DFT results

* Zr2CN [R-3m]: DFT-PBEsol lattice parameter along the a axis 3.261 Å, c 16.00 Å
* ScBiSb₂Te₆ [Cm], free-standing 2D crystal, 1 ML: rVV10 (remark: doubtful) IP 5.60 eV
* Na₄Ni₂AlGaF₁₄ [C2/m]: PET-OMat-S+D3(BJ) (machine-learned potential) (remark: not the ground state) shear modulus (VRH average) 37.45 GPa, polycrystalline Young's modulus (Hill) 94.87 GPa, highest Γ-point phonon frequency of the simulation cell 634.4 cm⁻¹, formation energy referenced to the Imma phases of Na₂NiAlF₇ and Na₂NiGaF₇ -0.167 meV/atom
* TiPdSi₂ [P2₁/m]: DFT-PBEsol mean atomic volume 14.7 Å^3/atom
* BiSb₅Te₉ [Cm], free-standing 2D crystal, thickness of 2 layers: HSEsol calculated E_g 0.74 eV
* ZrV₂N₃(101̄0) [P3̄m1], t_film = 5.2 Å: DFT-PBE work function 4.62 eV
* TaNb₃Al₁₂ [Pmmm]: DFT-PBE lattice parameter along the a axis 3.851 Å, unit-cell edge length b 7.705 Å, c 8.617 Å
* RuGeS [Pmn21], (100) surface, 5.9 Å film: DFT-r2SCAN calculated minimum direct band gap 0.247 eV
* VTaTe4 [P2/m], sheet, 1 layer: PBE+D3(BJ) magnetic moment per atom 0.26 μB per atom
* Hf2Zr2S5Se3 [Cm]: DFT-r2SCAN direction-averaged hole mass m_h (harmonic mean) 0.463 m_0
* rock-salt CaO [Fm-3m], (110) surface, 3.4 Å film: MACE-MPA-0 (machine-learned potential) surface formation energy 1.18 J/m^2 [lab value: CaO (Fm-3m): mean surface energy = 1.31 J/m² (298 K, surface enthalpy)]
* Ti2ZrNbGe2Si6 [C222]: DFT-PBEsol E_form -0.61 eV/atom
* tetragonal LaC2 [I4/mmm], (001) surface, 16.3 Å film: DFT (LDA) surface formation energy 1.08 J/m^2
* BaPbTiSnO₆ [Pm]: LAK mean atomic volume 13.7 Å^3/atom
* Cd2STe [P3m1]: PET-OMat-S (machine-learned potential) shear modulus (VRH average) 13.63 GPa, polycrystalline Young's modulus (Hill) 36.87 GPa, elastic stiffness c11 60.75 GPa, elastic stiffness c12 33.72 GPa, elastic stiffness c13 28.66 GPa, elastic stiffness c33 70.63 GPa
* PbBr2 [R-3m], sheet, 2 layers: DFT (LDA) calculated minimum direct band gap 2.552 eV [lab value: bulk PbBr2 (Pnma): band gap = 4.1 eV (8 K, two-photon excitation spectroscopy)]
* InSc₃N₄ [Pmm2], Mn replacing Sc (Mn_Sc) (site 3 of 3), +2% biaxial strain in the (001) plane ({10-10} of the parent hexagonal lattice), 1 in 12 substituted: PBE0 calculated maximum gap around the Fermi energy 2.318 eV, calculated gap between the highest occupied and lowest unoccupied levels 2.318 eV, total spin moment per cell 4 μ_B, highest spin magnetic moment among all atomic sites 3.496 μ_B
* Hg2SSe [P3m1]: PET-MAD-S 1.6 (machine-learned potential) mean atomic volume 28.0 Å^3/atom
* AlAg [P4/mmm]: DFT-PBE ρ 6.582 g/cm³, average nearest-neighbor distance ⟨d_NN⟩ 2.881 Å, average distance from Ag to its 12 nearest neighbors 2.887 Å, average distance from Al to its 12 nearest neighbors 2.887 Å
* K2Be2AsP [P-6m2], (11-20) surface, 7.6 Å film: DFT-PBEsol average nearest-neighbor distance ⟨d_NN⟩ 2.407 Å, film thickness (nucleus to nucleus) 6.640 Å, shortest interatomic contact 1.980 Å
* Ba3GaN3, (0001) film, about 8 Å thick (on the ordered crystal's own axes), with In for the outermost Ga: DFT-PBE calculated E_g 0.62 eV
* Sc₂InAlN₄(010) [C2/m], t_film = 4.8 Å: DFT-PBE average nearest-neighbor distance ⟨d_NN⟩ 2.032 Å, film thickness (nucleus to nucleus) 3.200 Å, shortest interatomic contact 1.869 Å
* LiAgTa₂Te₆ [C2/m]: PET-OMAD-S (machine-learned potential) mean atomic volume 24.8 Å^3/atom
* omeiite (OsAs2) [Pnnm]: DFT-r2SCAN lattice parameter along the a axis 5.421 Å, unit-cell edge length b 6.208 Å, c 3.041 Å [lab value: a = 5.406, b = 6.175, c = 2.994 Å (298 K, diffraction, on the paper's own axes)]
* gamma-InSe [R3m], free-standing 2D crystal, thickness of 3 layers: PET-OMat-S+D3(BJ) (machine-learned potential) cleavage energy 0.33 J/m^2
* SnZnS₂ [R3m], free-standing 2D crystal, thickness of 4 layers: DFT (LDA) (remark: doubtful) IP 4.83 eV
* BaPbS2 [R-3m], (11-20) surface, 6.5 Å film: SevenNet-0 (machine-learned potential) surface formation energy 0.56 J/m^2
* HfTe₂ [P3̄m1], free-standing 2D crystal, thickness of 3 layers: PBE+D3(BJ) work function 4.75 eV
* antifluorite Li₂O(111), t_film = 13.2 Å: MACE-MPA-0 (machine-learned potential) surface formation energy 0.43 J/m^2
* TiSiN₂O [Cc]: DFT-PBEsol total (electronic + ionic) dielectric constant 9.0
* CoNiGeSi(010) [Pmn2₁], t_film = 15.9 Å: PET-OMat-S (machine-learned potential) surface formation energy 1.84 J/m^2
* SnGe₄ [Cm], As replacing Sn (As_Sn) (site 2 of 2), 1-in-6 replacement: DFT-PBEsol lattice parameter along the a axis 7.159 Å, unit-cell edge length b 4.129 Å, c 17.10 Å, ⟨d_NN⟩ (dopant site, 4-fold coordination) 2.503 Å, relative change in volume per atom -0.660 %